compound, space group, case, experiment, functional, remark, ω_max(Γ) [cm^-1]
GeSi₃, R3m, +2% (0001) biaxial strain, "Si0.75Ge0.25 (diamond-type random alloy, Fd-3m): highest zone-centre phonon = 502 cm⁻¹ (film, 300 K, Raman scattering)", GFN1-xTB (tight binding), without LO-TO splitting, 409
InBN₂, P6̄m2, -, -, LDA, without LO-TO splitting, 940
2H-tungsten diselenide, -, -, highest zone-centre phonon = 310 cm⁻¹ (resonant Raman scattering), optB88-vdW, without LO-TO splitting, 287
epsilon-indium monoselenide, -, -, highest zone-centre phonon = 226 cm⁻¹ (Raman scattering), LDA, without LO-TO splitting, 234
delta-titanium nitride, -, -, -, PBE, without LO-TO splitting, 506
CoAl2B6, R-3m, -, -, MACE-MPA-0 (machine-learned potential), not the ground state; without LO-TO splitting, 701
MoNb₅N₆, Cmmm, -, -, SevenNet-0 (machine-learned potential), without LO-TO splitting, 723
litharge (lead(II) oxide), -, -, -, LDA, without LO-TO splitting, 425
Cd₃Hg₅S₈, P3m1, -, -, PET-MAD-S 1.6 (machine-learned potential), without LO-TO splitting, 290
CuPt-ordered InGaAs₂, R3m, +1.5% (0001) biaxial strain, -, PBE, without LO-TO splitting, 237
ZrGa3, Pm-3m, -, -, LDA, without LO-TO splitting, 235
zinc-blende gallium phosphide, F4̄3m, -, "highest zone-centre phonon = 367 cm⁻¹ (zinc blende, Raman spectroscopy)", PBE, without LO-TO splitting, 345
In₇BP₆As₂, Pm, -, -, MACE-MPA-0+D3(BJ) (machine-learned potential), without LO-TO splitting, 519
Ge₃Si₃N₈, C2, -, -, PET-OMat-S (machine-learned potential), without LO-TO splitting, 894
SiGe, P6₃mc, "(0001) plane strained biaxially by -4.5%, remaining dimensions unchanged", "Si0.5Ge0.5 (diamond-type random alloy, Fd-3m): highest zone-centre phonon = 490 cm⁻¹ (film, 300 K, Raman scattering)", GFN1-xTB (tight binding), without LO-TO splitting, 521
B2 nickel monoaluminide, -, -0.75% (001) biaxial strain, -, EAM (force field), without LO-TO splitting, 327
Hf2SeTe3, Pm, -, -, PET-MAD-S 1.6 (machine-learned potential), without LO-TO splitting, 197
Cu₂PdH₂, I4/mmm, -, -, PBEsol, without LO-TO splitting, 1329
WC-type MoN, P-6m2, "+3% biaxial strain in the (0001) plane, other dimensions held", -, PET-OMat-S (machine-learned potential), without LO-TO splitting, 374
MgIr₂Ge, Fm3̄m, -, -, PET-OMat-S (machine-learned potential), without LO-TO splitting, 333
Ga3As2Bi, I-4m2, -, -, r²SCAN, without LO-TO splitting, 245
Ge3Si7, R3m, -, "Ge3Si7 (alloy, Fd-3m): highest zone-centre phonon = 499 cm⁻¹ (film, Raman)", PET-OMat-S (machine-learned potential), without LO-TO splitting, 480
GaAlAsSb, R3m, -, -, PBE, without LO-TO splitting, 312
Ce₃ZrO₈, C2/m, under an applied pressure of 10 GPa, -, PBEsol, without LO-TO splitting, 610